Computed values

When orthorhombic CaTiO₃ is calculated with HSE, the theoretical lowest direct bandgap is 3.858 eV. In the lab, CaTiO3 (Pnma) shows a smallest direct gap of 3.5 eV (orthorhombic perovskite, Gamma-Gamma, approximate). We ran HSE06@PBE on PbBr2 (R-3m) and found that its theoretical lowest direct bandgap is 3.346 eV. In the lab, PbBr2 (Pnma) shows a band gap of 4.23 eV (from exciton spectrum). When GeSi₃ (C2/m) is calculated with HSE, the theoretical lowest direct bandgap is 1.506 eV. When the (100) Ga₃PAs₂ surface (Imm2) (5.9 Å thick film) is calculated with HSE06@PBE, the theoretical lowest direct bandgap is 1.385 eV. We ran HSE06@PBE on cubic K₂PtBr₆ (Fm3̄m) and found that its theoretical lowest direct bandgap is 2.111 eV. When the (0001) GaAlO₃ surface (R3̄) (4.5 Å thick film) is calculated with GGA-PBEsol, the theoretical lowest direct bandgap is 2.686 eV. In experiments on GaAlO3 (alloy, R-3c), the band gap is 6.45 eV (film, XPS energy-loss onset). When the (112̄0) HgZnSSe surface (R3m) (16.3 Å thick film) is calculated with HSE, the theoretical lowest direct bandgap is 1.731 eV. When the (0001) Ba₃GaN₃ surface (P6₃/m) (8.5 Å thick film) is calculated with LAK, the theoretical lowest direct bandgap is 0.936 eV. When InAlP2 (Cm) is calculated with HSE06@PBE, the theoretical lowest direct bandgap is 2.385 eV. Measurements on Al0.5In0.5P (alloy, F-43m) find a smallest direct gap of 2.69 eV (film, 5 K). We ran HSE03 on NaMgAs (P4/nmm) and found that its theoretical lowest direct bandgap is 1.514 eV. When the (001) SnS₂ surface (Fd3̄m) (7.9 Å thick film) is calculated with PBE0@PBE, the theoretical lowest direct bandgap is 2.563 eV. Experiment gives bulk SnS2 (CdI2 type (C6), P-3m1) a smallest direct gap of 2.88 eV (direct transition, optical absorption). We ran HSE06@PBE on a 2D sheet of Sb₂SeTe₂ (R3m) (3-layer) and found that its theoretical lowest direct bandgap is 0.318 eV. When bulk Sb2SeTe2 (alloy, R-3m) is measured, the band gap is 0.24 eV (300 K, infrared transmission). When a (112̄0)-oriented film of AlBN₂ (~9 Å slab cut parallel to the {110} planes of the cubic parent structure) is calculated with HSE06@PBE, the theoretical lowest direct bandgap is 3.831 eV. We ran HSE03 on the (11-20) surface of AlBiO3 (R-3) (7.6 Å film) and found that its theoretical lowest direct bandgap is 3.648 eV. We ran HSE on the (112̄0) In₃GaN₄ surface (R3m) (3.4 Å thick film) and found that its theoretical lowest direct bandgap is 2.274 eV. When the (010) CaTi₂O₅ surface (Pmmn) (17.6 Å thick film) is calculated with HSEsol, the theoretical lowest direct bandgap is 4.858 eV. When a (112̄0)-oriented film of Sr₂NF (~8 Å slab cut parallel to the {110} planes of the cubic parent structure) is calculated with GGA-PBE, the theoretical lowest direct bandgap is 0.558 eV. We ran GGA-PBEsol on ScTaO₄ (P1̄) and found that its theoretical lowest direct bandgap is 3.456 eV. We ran HSE on the (11-20) surface of CuInSSe (R3m) (8.0 Å film) and found that its theoretical lowest direct bandgap is 1.221 eV. When bulk CuInSSe (I-42d) is measured, the band gap is 1.25 eV (powder, diffuse reflectance). When GaBP₂ (R3m) is calculated with GLLB-SC, the theoretical lowest direct bandgap is 1.742 eV. When the (110) half-Heusler ScAuSn surface (4.5 Å thick film) is calculated with HSE (remark: doubtful: the step to a band edge, which was taken from another method's bands, may not hold here), the theoretical lowest direct bandgap is 0.747 eV. We ran GGA-PBEsol on the (110) Cs₂PtH₃F₃ surface (Fmm2) (6.2 Å thick film) and found that its theoretical lowest direct bandgap is 2.704 eV. We ran HSE06@PBE on a 2D sheet of Sn₂S₃Se (Cm) (2-layer) and found that its theoretical lowest direct bandgap is 1.748 eV. When a sheet of MgZnCl4 (C2/m) (1 layer) is calculated with PBE+D3(BJ), the theoretical lowest direct bandgap is 4.645 eV.